{"compound": "ThRhSb", "space_group": "F-43m", "method": "PBE", "density [g/cm³]": 9.99, "energy above competing phases [meV/atom]": -82, "cohesive energy [eV/atom]": 5.94}
{"compound": "monoclinic CsCoO2 (cesium cobalt oxide)", "space_group": "C2/c, #15", "method": "r2SCAN+U+rVV10", "formation energy [eV/atom]": -1.29}
{"compound": "hexagonal lithium phosphide", "space_group": "P63/mmc, #194", "method": "r2SCAN", "magnetic moment [μB/atom]": 0.00}
{"compound": "tetragonal BK3P2", "space_group": "I4/mmm, #139", "method": "r2SCAN+rVV10", "shear modulus [GPa]": 8.4, "Young's modulus [GPa]": 22.6}
{"compound": "Ta3VC4", "space_group": "I4/mmm", "method": "r2SCAN", "magnetic moment [μB/atom]": 0.00}
{"compound": "YHfNbO6", "space_group": "P312", "method": "PBE", "calculated least direct gap [eV]": 3.66}
{"compound": "triclinic Li3O12Sc3Te2", "space_group": "P1, #1", "method": "r2SCAN+rVV10", "magnetic moment [μB/atom]": 0.00}
{"compound": "cubic Ba2ZrSnO6 (barium zirconium tin oxide)", "space_group": "Fm-3m, #225", "method": "HSEsol", "magnetic moment [μB/atom]": 0.00}
{"compound": "tetragonal SrOsSi (strontium osmium silicide)", "space_group": "P4/nmm, #129", "method": "r2SCAN+rVV10", "energy above competing phases [meV/atom]": 28, "states at Fermi level [per eV per atom]": 0.35}
{"compound": "monoclinic TiVF6 (titanium vanadium fluoride)", "space_group": "P21/c, #14", "method": "r2SCAN+U fit to orders", "magnon bandwidth by the fit to orders [meV]": 19, "Curie-Weiss temperature by the fit to orders [K]": 74, "spin-wave stiffness by the fit to orders [meV Å²]": 93}
{"compound": "tetragonal Mg5N2P2Zn", "space_group": "I422, #97", "method": "HSE06", "calculated band gap [eV]": 2.10}
{"compound": "monoclinic Ge2LaPt2", "space_group": "P21/c, #14", "method": "r2SCAN", "formation energy [eV/atom]": -1.04}
{"compound": "tetragonal TlSrF5 (thallium strontium fluoride)", "space_group": "P4/mmm, #123", "method": "optB86b-vdW", "density [g/cm³]": 7.01, "energy above competing phases [meV/atom]": 1}
{"compound": "CsPbBr3", "space_group": "P63/mmc", "experimental value": "CsPbBr3 (Pnma): volume = 39.66 Å³/atom (293 K, diffraction)", "method": "HSEsol", "volume [Å³/atom]": 39.7}
{"compound": "tetragonal copper manganese antimonide", "space_group": "P4/nmm, #129", "experimental value": "MnCuSb (F-43m): ordered moment = 3.8 μB (single crystal, for Mn, single-crystal neutron diffraction at low temperature)", "method": "PBE", "largest atomic moment [μB]": 2.31, "magnetisation [T]": 0.00, "size of the spin polarisation at Fermi level [%]": 0.0, "lead of parallel spins over the best other order [meV per magnetic atom]": -13}
{"compound": "monoclinic ordered YBr0.5Cl2.5", "space_group": "P21/m, #11", "method": "r2SCAN+rVV10", "density [g/cm³]": 3.72, "energy above competing phases [meV/atom]": 33, "cohesive energy [eV/atom]": 4.66}